Calculated properties

Within HSE06, as a correction to r²SCAN, a (100)-oriented surface of TlPb2TaO6 (No. 12) (remark: from the mean of two faces 1.3 eV apart) is found to have an electron affinity χ calculated with HSE06 of 2.90 eV and a HSE06 ionization potential of the most stable surface of 5.52 eV.
Within TDDFT on the F centre (PBE0, in an embedded cluster), Rb2CaCl4 (No. 139) is found to have a TDDFT mean energy of the F-centre absorption band of 2.23 eV, a lowest F-center absorption energy (TDDFT) of 2.13 eV and a F-band splitting from TDDFT of 0.30 eV.
Within r²SCAN+rVV10, the (110) surface of Nd3AlSe6 (Cmc21) (atoms: as cut) (remark: 4f levels left out) is found to have an ionisation potential from a semi-local functional of 4.80 eV and an electron affinity (semilocal DFT) of 2.80 eV.
CaSc2O4 (No. 62) was studied in HSE06, where its volume equals 11.7 Å³/atom. Experiment gives it a volume of 11.80 Å³/atom (diffraction).
A neutral tellurium vacancy in CdAlSbTe (No. 31) was studied in r²SCAN+rVV10, where its change in total supercell magnetisation on introducing a vacancy equals 0.00 μ_B.
A copper dopant on a silver site in Ag2CdSiS4 (No. 121) was studied in the study of a defect (r²SCAN, along one configuration coordinate), where its defect luminescence FWHM at 300 K equals 0.25 eV and its defect Huang-Rhys factor S equals 4.9.
Within r²SCAN, a neutral oxygen vacancy in Y6NbO12 (No. 148) (oxygen chemical potential at its upper limit) is found to have a formation energy of -0.04 eV.
A (0001)-oriented surface of Li2MnO2 (No. 164) was studied in the study of adsorption in HSE06 (starting from r²SCAN's structures), where its HSE06 adsorption energy of H equals 1.00 eV.
ScAsTe (Pnma) (temperature: 300) was studied in Boltzmann equation in r²SCAN, where its average lattice thermal conductivity at 300 K from the Boltzmann transport equation with r2SCAN equals 4.49 W m⁻¹ K⁻¹, its lattice contribution to the thermal conductivity along the least conducting axis at 300 K, calculated by solving the BTE with the r²SCAN functional equals 3.38 W m⁻¹ K⁻¹, its highest-to-lowest directional ratio of lattice thermal conductivity κl at 300 K obtained by solving the BTE with r2SCAN force constants equals 1.70, its r2SCAN BTE mode-averaged phonon linewidth normalized by frequency at 300 K equals 1.08 % and its coherence fraction κC/(κP + κC) at 300 K from r2SCAN BTE calculations equals 3.61 %.
arsenopyrite-type RhSb2 was studied in r²SCAN+rVV10, where its G-modulus equals 70 GPa and its E equals 175 GPa.
PbZrO4 (I41/a) was studied in G0W0 with spin-orbit coupling, where its computed electronic band gap equals 3.06 eV.
Within r²SCAN, Ta5Ge3B (No. 193) is found to have a formation enthalpy of -0.50 eV atom⁻¹.
Within rev-vdW-DF2, TaS5 (No. 63) is found to have a computed electronic band gap of 0.00 eV.
The (103) surface of YPd2Si2 (I4/mmm) was studied in r²SCAN+rVV10, where its surface energy σ equals 1.61 J m-2.
GaSiO3 (No. 162) was studied in HSE06, where its computed minimum direct energy gap equals 5.52 eV.
Within r²SCANh, Ga24TiSi7C8N24 (Cm) is found to have a computed Eg^SOC of 3.85 eV, a crystallographic density Dx of 5.52 g/cm3 and a ΔE vs. competing phases of 71 meV atom⁻¹.
CaIrZn3 (No. 129) was studied in r²SCAN, where its magnetic moment equals 0.00 μ_B/atom.
Within r²SCAN, SrNi6Ge4 (No. 187) is found to have a magnetic moment of 0.00 μ_B/atom.
A (110)-oriented surface of ordered Mg0.5Zn0.5Ag (No. 225) was studied in RPBE (remark: relaxed again to a volume 8% larger than its try's), where its H adsorption energy (RPBE) equals 0.213 eV, its RPBE adsorption energy of CO equals -0.18 eV and its RPBE ΔΔE_ads (H − CO) equals 0.39 eV.
Within r²SCAN, Bi2MgHfO6 (R3) (remark: with spin-orbit coupling) is found to have a ΔE vs. competing phases of 45 meV atom⁻¹.
Within HSE06+D3, HgGa4P4Se (R3m) is found to have a formation enthalpy of -0.44 eV atom⁻¹.
A (1-11)-oriented surface of MnHf15O32 (No. 1) was studied in r²SCAN, where its surface energy σ equals 1.53 J m-2.
Ca3ZnO (No. 221) was studied in r²SCAN, where its G-modulus equals 32 GPa and its E equals 79 GPa.
Within r²SCAN, a (310)-oriented surface of Ti3GaC (No. 221) is found to have a surface energy σ of 2.36 J m-2.
Within r²SCAN, Cu3VO6 (No. 36) is found to have a lowest zone-center optical phonon frequency of 52 1/cm.
The (31-1) surface of Hf3TiN2 (C2/m) was studied in r²SCAN, where its E_vac − EF equals 3.65 eV.
Within r²SCAN, ZrSb (No. 63) (remark: the magnetic order is undecided) is found to have a maximum local magnetic moment of 0.08 μ_B, a magnetization of 0.03 T, an unsigned degree of spin polarisation at EF of 28 % and an energy of the lowest non-ferromagnetic order relative to the ferromagnetic state of 0.0 meV per magnetic atom.
A (10-11)-oriented surface of La2Rh3Ga (No. 166) was studied in r²SCAN, where its surface energy σ equals 1.23 J m-2.
ZnGaAsS (R3m) was studied in r²SCAN+rVV10, where its magnetic moment equals 0.00 μ_B/atom.
Within r²SCAN, a (101)-oriented surface of CaZnO2 (No. 62) is found to have a surface energy σ of 1.04 J m-2.
Within G0W0 from r²SCAN, before the exciton, LuTaO4 (No. 13) is found to have a computed G0W0 band gap without excitonic effects of 6.58 eV.
Within r²SCAN, Sc5HfN4 (No. 12) is found to have a volume of 14.0 Å³/atom.